the monoclinic Ca₂Pt₂Ga (111̄) surface [C2/c] was studied in r2SCAN meta-GGA, where its work function φ equals 3.12 eV.

Within r2SCAN+rVV10, the monoclinic Zr₅N₂ (100) surface [C2/c] is found to have a work function φ of 3.11 eV.

the tetragonal SnSe₂ (213) surface [I4/mcm] was studied in r2SCAN+rVV10, where its work function φ equals 4.93 eV. In the lab, SnSe2 (1T (CdI2-type), P-3m1) shows a work function of 5.35 eV (film, (001) face, UPS).

Within DFT (PBEsol), the hexagonal ZrTc₂ (101̄0) surface [P6₃/mmc] is found to have a work function φ of 3.89 eV.

Within r2SCAN meta-GGA, the tetragonal PrNb₂Ir₂ (103) surface [I4/mmm] is found to have a work function φ of 3.41 eV.

Within r2SCAN+rVV10, the (010) surface of NaPb4Se5 [Immm] is found to have a work function φ of 4.93 eV.

the tetragonal VFe₄Co (111) surface [P4/mmm] was studied in r2SCAN meta-GGA, where its work function φ equals 4.31 eV.

the monoclinic Ti₈C₂N₃ (111) surface [C2/m] was studied in r2SCAN meta-GGA, where its work function φ equals 3.36 eV.

Within r2SCAN meta-GGA, the tetragonal W₁₁Al₄ (310) surface [P4₂/mnm] is found to have a work function φ of 4.49 eV.

the tetragonal Sc₄O₃ (100) surface [I4/mmm] was studied in r2SCAN meta-GGA, where its work function φ equals 2.38 eV.

the orthorhombic Mn₂FeGa₃ (001) surface [Cmce] was studied in r2SCAN meta-GGA, where its work function φ equals 4.59 eV.

Within RPBE, the (210) surface of Pd2AuBi [Fm-3m] is found to have a work function φ of 4.38 eV.

the cubic TiVMo₂ (110) surface [Fm3̄m] was studied in r2SCAN meta-GGA, where its work function φ equals 4.62 eV.

Within r2SCAN meta-GGA, the tetragonal Hf₂N (111) surface [P4₂/mnm] is found to have a work function φ of 4.06 eV.

Within DFT-LDA, the tetragonal Sc₃Ir₄Zn (104) surface [P4/mmm] is found to have a work function φ of 4.55 eV.

Within RPBE, the zinc blende SnGe (210) surface is found to have a work function φ of 4.22 eV.

Within DFT (PBEsol), the (131) surface of MgZr8 [Cmcm] is found to have a work function φ of 3.48 eV.

the orthorhombic Hf₂CuSi₄ (111) surface [Cmcm] was studied in DFT (PBEsol), where its work function φ equals 4.29 eV.

the orthorhombic GdMg₂Ir (130) surface [Cmcm] was studied in r2SCAN meta-GGA, where its work function φ equals 3.23 eV.

Within r2SCAN+rVV10, the (10-1) surface of ZrTiTe3 [P21/m] is found to have a work function φ of 4.44 eV.

the tetragonal KCd₂Sb₂ (001) surface [I4/mmm] was studied in r2SCAN+rVV10, where its work function φ equals 2.95 eV.

Within r2SCAN meta-GGA, the monoclinic ScZr₄N (110) surface [C2/c] is found to have a work function φ of 3.04 eV.

the L10 PtZn (001) surface was studied in r2SCAN+rVV10, where its work function φ equals 4.21 eV.

Within r2SCAN meta-GGA, the orthorhombic ThNi₅Si₃ (101) surface [Pnma] (no spin) is found to have a work function φ of 3.55 eV.